Calculated properties

Formula, Symmetry, lab value, Method, Result
Sn₂(BF₄)F₃, C2/m, -, r²SCAN+rVV10, ρ 4.26 g cm⁻³; formation energy ΔEcp relative to the most competing phases 7 meV/atom; energy of cohesion 4.67 eV/atom
Sr2MnGaO5, P4/mmm, "Sr2MnGaO5 (Ima2): ordered moment 3.16 μB (for Mn, neutron powder diffraction)", r²SCAN+U, maximum on-site magnetic moment 3.10 Bohr magnetons; volume magnetization μ0M 0.00 T; ferromagnetic stabilization energy relative to the lowest competing magnetic order -55 meV per magnetic atom